DFT results

Q: What does DFT-PBEsol give for NiO$_6$P$_2$ in P$\bar{1}$?
A: The magnetization M is 0.22 Bohr magnetons per atom.

Task: estimate the AM05 result for HfNb$_2$O$_8$Zr in Pmm2 ((001) plane strained biaxially by +2.25%) (remark: doubtful: the average over energy may be far from the value at the Fermi level itself, and can even change the other way).
Answer: density of states N(E) averaged over approximately E$_F$ ± 0.4 eV 0.500 states/eV per atom

Q: What does PET-OMAD-S (machine-learned potential) give for CaSrHf2O6 in P4/mmm (at 12 GPa)?
A: The mean atomic volume is 12.8 Å³ per atom.

Q: What does DFT-PBEsol give for Cd$_2$PbS$_3$ in Imm2?
A: The mean atomic volume is 27.5 Å³ per atom.

Task: estimate the PET-OMat-S (machine-learned potential) result for AlCNbTi in P$\bar{3}$m1 (-3% strain applied along the [0001] axis).
Answer: E$_{strain}$ 9.996 meV/atom and σ (uniaxial, tension positive) -7.200 GPa

Task: estimate the LAK result for BiO$_6$Pb$_2$Ta in P4/mmm.
Answer: density of states N(E) averaged over approximately E$_F$ ± 0.2 eV 0.147 states/eV per atom

Q: What does DFT-PBEsol give for FeNi$_6$Pt in Fm$\bar{3}$m ((001) plane strained biaxially by -1.5%)?
A: The magnetization M is 0.86 Bohr magnetons per atom.

Task: estimate the DFT-PBEsol result for W2Ta in I4/mmm.
Answer: calculated energy band gap 0.00 eV

Task: estimate the HSE06@PBE result for pyrochlore Ge$_2$O$_7$Y$_2$ (+2.4% strain applied along the [111] axis).
Answer: calculated energy band gap 4.89 eV

Q: What does DFT-PBE give for tetragonal WMoCuAl₅ in P4/mmm (+0.8% biaxial strain in the (001) plane)?
A: The mean atomic volume is 14.9 Å³ per atom.

Task: estimate the hybrid DFT (HSE06) result for EuCdSTe in R3m.
Answer: maximum spin magnetic moment on a single atom 6.872 Bohr magnetons

Q: What does DFT (LDA) give for Na in I4/mmm?
A: The elastic stiffness constant C$_{13}$ is 8.64 GPa, the elastic stiffness constant C$_{33}$ is 10.17 GPa, the elastic stiffness constant C$_{44}$ is 6.99 GPa and the Poisson's ratio (Voigt–Reuss–Hill average) is 0.348.
Measurements on Na (bcc, Im-3m) find a Poisson's ratio of 0.315 (90 K).

Q: What does rigid-ion Morse (force field) give for Sn2SiGeO8 in Cmmm (at 2 GPa)?
A: The mean atomic volume is 10.3 Å³ per atom.

Task: estimate the DFT-PBE result for CO$_2$ in P6$_2$22.
Answer: mean atomic volume 8.3 Å³ per atom
In experiments on CO2 (Pa-3), the volume is 14.82 Å³/atom (150 K, diffraction).

Task: estimate the DFT (r2SCAN) result for AgI$_2$Rb in P$\bar{3}$m1.
Answer: mean atomic volume 37.7 Å³ per atom

Q: What does DFT-PBEsol give for PbSe$_5$Zn$_4$ in I4/mmm (at p = 6 GPa)?
A: The a-axis lattice constant is 3.814 Å, the unit cell dimension c is 26.32 Å, the mass density is 7.489 g/cm³, the mean nearest-neighbour distance is 2.548 Å, the shortest bond length from Se to its first coordination sphere is 2.500 Å and the longest center-to-vertex distance in the Se coordination polyhedron is 2.832 Å.

Q: What does SevenNet-0 (machine-learned potential) give for Fe2Co2PtNi3 in Pmm2 (-2.4% uniaxial strain along [100])?
A: The E$_{strain}$ is 1.244 meV/atom and the σ (uniaxial, tension positive) is -1.369 GPa.

Task: estimate the DFT-PBE result for Ta3NbC4 in C2/m (+1% uniaxial strain along [001]).
Answer: mean atomic volume 11.3 Å³ per atom

Q: What does DFT-PBEsol give for ZrTiSe4 in P2/m (+2.4% biaxial strain in the (100) plane)?
A: The density of states N(E) averaged over approximately E$_F$ ± 0.2 eV is 0.152 states/eV per atom.

Task: estimate the DFT-PBEsol result for a two-dimensional (2D) nanosheet of MoSe$_4$Ta.
Answer: mean nearest-neighbour distance 2.543 Å, thickness between the outermost atoms 3.339 Å, a-axis lattice constant 3.354 Å, b lattice parameter 5.815 Å and Se-site bond length averaged over the 3 nearest neighbours 2.553 Å

Task: estimate the DFT-PBEsol result for BaSb2O6 in P-31m (-3.6% biaxial strain in the (11-20) plane).
Answer: E$_{strain}$ 19.34 meV/atom and average in-plane stress (tensile positive) -5.330 GPa

Task: estimate the LAK result for HfN in P6$_3$/mmc.
Answer: formation enthalpy -1.80 eV/atom
As measured, HfN (B1, Fm-3m) has a formation enthalpy of -88.2 kcal/mol (298 K).

Q: What does PET-OMat-S (machine-learned potential) give for LaLiP$_2$Pb in Pmmm ((001) plane strained biaxially by -1.5%)?
A: The E$_{strain}$ is 4.333 meV/atom and the average in-plane stress (tensile positive) is -2.134 GPa.

Q: What does WC give for Ag$_2$Co$_3$Ru in Pmmm (constrained to the RuCo$_3$Ni$_2$ lattice)?
A: The magnetization M is 0.80 Bohr magnetons per atom.

Q: What does hybrid DFT (HSE06) give for a two-dimensional (2D) nanosheet of Se$_2$Sn (constrained to the PtSe$_2$ lattice)?
A: The conduction band minimum below the vacuum level is 4.86 eV.

Task: estimate the hybrid DFT (HSE06) result for Mo$_3$Se$_4$Te$_4$W in Imm2.
Answer: calculated minimum direct band gap 1.347 eV

Task: estimate the DFT-PBE result for Hg2SSe in P3m1 (-2.25% biaxial strain in the (0001) plane) (remark: without LO-TO splitting).
Answer: highest-frequency Γ mode without LO–TO splitting 237 cm^-1

Q: What does GFN1-xTB (tight binding) give for 21R-CSi ((0001) plane strained biaxially by +0.8%)?
A: The hole effective mass (harmonic mean over directions) is 0.915 mₑ.
In the lab, unstrained CSi (alpha, wurtzite, P63mc) shows a hole mass of 1 m_e (300 K).

Q: What does DFT (r2SCAN) give for CNNbZr in P4/mmm ((001) plane strained biaxially by +2.4%)?
A: The calculated energy band gap is 0.00 eV.

Q: What does DFT-PBE give for PtRu$_2$ in P$\bar{3}$m1?
A: The mean atomic volume is 14.5 Å³ per atom.

Task: estimate the SevenNet-l3i5 (machine-learned potential) result for Sn3SiO8 in Cmmm (at 20 GPa).
Answer: mean atomic volume 10.4 Å³ per atom

Task: estimate the DFT (LDA) result for Cd$_3$MgSe$_7$Zn$_3$ in R3m ((0001) plane strained biaxially by +3%).
Answer: mean atomic volume 25.8 Å³ per atom